Simulation summary

PBEsol gives the (11-20) facet of rhombohedral Si₅CGe₄ [R3m] (3.8 Å slab) a CBM depth below vacuum of 4.50 eV.
PET-MAD-S 1.6 (machine-learned potential) gives monoclinic Ga₂In₄As₃Sb₃ [C2] a ΔH_f of -0.29 eV per atom.
PBEsol predicts that the (11-20) facet of trigonal CSi₃ [P3m1] (5.1 Å slab) has a surface energy of 1.05 J m-2.
PBEsol predicts that tetragonal Au₂SrO₄ [I4₁/a] has a unit cell dimension a of 6.177 Å and a c-axis lattice parameter of 10.15 Å. In the lab, it shows a = 6.183, c = 10.17 Å (powder X-ray diffraction).
EAM (force field) predicts that the (11-20) facet of hexagonal Ag₃Pd [P-6m2] (7.1 Å slab) has a surface energy of 1.21 J m-2.
PBE gives the (110) facet of AlSb (6.6 Å slab) a surface energy of 0.58 J m-2.
PBEsol gives GaAlS3 [Cm] a Ga–neighbour distance averaged over the 4 closest atoms of 2.367 Å.
SevenNet-l3i5+D3(BJ) (machine-learned potential) predicts that a neutral In-on-Sc antisite (site 1 of 4) in YSc4InN6 [C2] (36-atom cell, from the pure elements) has a formation enthalpy of 4.45 eV.